Task: estimate the r²SCAN result for Nb3Al2N [P4132].
Answer: degree of cancellation of the positive thermal expansivity contribution by negative-γ phonon modes at room temperature (r2SCAN meta-GGA) 0.00 % and fully quasi-harmonic mean linear thermal expansivity at room temperature computed with r2SCAN 6.9 ppm/K

Task: estimate the r²SCAN result for Hf3Nb2B6 [Cmmm].
Answer: λ_ep⟨(ħω)²⟩ with the r²SCAN functional 665 meV² and logarithmic average phonon frequency ω_log 35.5 meV

Q: What does Boltzmann transport at a constant relaxation time (r2SCAN's bands fitted to HSE06's, with spin-orbit coupling) give for BiSb3Te6 [R3m] (temperature: 900, bands: hse06, doping: 19)?
A: The Seebeck coefficient at 900 K and an electron concentration of 10¹⁹ cm⁻³ in the constant relaxation time approximation is -3 μV K⁻¹, the conductivity effective mass m*_c for 10¹⁹ cm⁻³ n-type doping at 900 K is 0.32 mₑ, the Fermi surface complexity factor at an electron concentration of 10¹⁹ cm⁻³ and 900 K is 1.1, the doping-optimized n-type power factor at 900 K for a 10 fs scattering time is 10.2 μW/(cm K²), the (S²σ)_max for electron doping along the highest-PF axis (CRTA, τ = 10 fs, T = 900 K) is 14.6 μW/(cm K²) and the best-to-worst-axis S²σ ratio at 900 K, at the electron concentration that maximises the best-axis S²σ is 10.1.

Task: estimate the r2SCANh result for Na2Zn2Si2O7 [Ama2].
Answer: static ε_r 7

Task: estimate the HSE result for CuGa2AsS2 [I-4m2].
Answer: volume 20 A^3/atom

Q: What does Boltzmann equation in r2SCAN+rVV10 give for K2Ba2O3 [R-3m] (temperature: 300, grain: 20)?
A: The mean ratio of phonon line width to phonon frequency at room temperature (DFT-BTE, r2SCAN) is 8.16 %.

Q: What does DD-RSH-CAM with spin-orbit coupling give for triclinic CaGe2O5?
A: The calculated band gap E_g is 6.3 eV.

Task: estimate the r²SCAN result for ordered Hf0.2Zr0.8C [R-3m].
Answer: bulk modulus 234 GPa

Q: What does r²SCAN give for NaCaBe2(BO3)2F [Cc]?
A: The volume is 10 A^3/atom.
When it is measured, the volume is 10.10 Å³/atom (293 K, diffraction).

Task: estimate the AMSET without the carriers' screening of phonons (r2SCAN's bands fitted to HSE06's, with spin-orbit coupling) result for Bi3InSe6 [R3m].
Answer: POP share of the total electron scattering rate at room temperature (pure crystal) 92 %, AMSET peak σS² along the most favourable axis divided by σS² along the least favourable axis at equal n-type doping and 300 K 787.8, n-type PF_max at room temperature (AMSET, best axis) 4.6 μW/(cm K²), electrical conductivity σ calculated with AMSET for 10¹⁹ cm⁻³ electron doping at room temperature 203 S/cm and μ_n from AMSET at room temperature and 10¹⁹ electrons/cm³ 127 cm² V⁻¹ s⁻¹

Task: estimate the r²SCAN result for V5AlC2 [Immm].
Answer: bulk modulus 224 GPa

Q: What does Boltzmann equation in r2SCAN give for GeVO4 [I41md] (temperature: 300) (remark: without scattering by spins)?
A: The r2SCAN direction-averaged lattice thermal conductivity κ_L at room temperature is 16.15 W m⁻¹ K⁻¹, the 300 K lattice thermal conductivity (LTC) in the lowest-κ direction from r2SCAN Boltzmann transport calculations is 15.04 W m⁻¹ K⁻¹ and the κ_ph anisotropy ratio (max/min, 300 K, r2SCAN-BTE) is 1.22.

Task: estimate the r2SCAN+rVV10 result for barium magnesium tetrafluoride [Cmc21].
Answer: static ε_r 10
Experiment gives BaMgF4 (Cmc21) a static permittivity of 10 (film).

Q: What does r²SCAN give for Hf4NbN4 [I4/m]?
A: The bandwidth of hyperbolic dispersion is 0.00 eV, the chroma is 4, the lightness index L* is 82, the CIE a* is -2, the colour coordinate b* is 4 and the minimum principal-axis plasma energy ħω_p,min is 2.77 eV.

Task: estimate the r2SCAN+U result for Ni5VO4(BO3)2 [Pmc21].
Answer: theoretical density 5.22 g/cc, decomposition energy (negative if stable) 24 meV per atom and DOS(E_F) 0.16 per eV per atom

Q: What does r²SCAN give for Ni7Ir3 [C2/m]?
A: The largest atomic magnetic moment is 0.92 μ_B, the magnetization is 0.79 T, the Fermi-level spin polarization magnitude is 56 % and the ferromagnetic stabilization energy relative to the lowest competing magnetic order is 20 meV per magnetic atom.

Task: estimate the a photodiode's simulation (drift-diffusion, with HSE06's gap and carriers and r2SCAN+rVV10's spectrum) result for Ba3Si4P6 [P21/m].
Answer: bandwidth (BW) as a photodiode 7.19 GHz, efficiency-bandwidth product 0.11 GHz and J_sat 5271.2 A/cm²

Task: estimate the HSE result for ordered Mg0.25Zn0.75Se [I-42m].
Answer: calculated direct band gap 2.74 eV and calculated band-gap energy (incl. SOC) 2.60 eV

Task: estimate the r2SCAN0 result for ordered Mg0.75Hg0.25Te [P-43m].
Answer: calculated direct band gap 2.85 eV, calculated band-gap energy (incl. SOC) 2.56 eV, theoretical density 4.83 g/cc and decomposition energy (negative if stable) 8 meV per atom

Task: estimate the r²SCAN result for TaMo [Pm-3m].
Answer: theoretical density 13.83 g/cc, decomposition energy (negative if stable) -8 meV per atom, E_coh per atom 6.99 eV per atom and DOS(E_F) 0.57 per eV per atom

Task: estimate the r²SCAN result for Li2AuZn [F-43m].
Answer: bulk modulus 65 GPa

Task: estimate the r²SCAN result for the (10-12) NdHf2N3 surface [P-3m1].
Answer: workfunction 1.9 eV

Task: estimate the r²SCAN result for LiOsGe4 [I4/mcm].
Answer: modulus of rigidity 81 GPa and modulus of elasticity in tension 192 GPa

Q: What does r²SCAN give for NaInSi2O6 [C2/c]?
A: The total magnetic moment per atom is 0.0 Bohr magnetons per atom.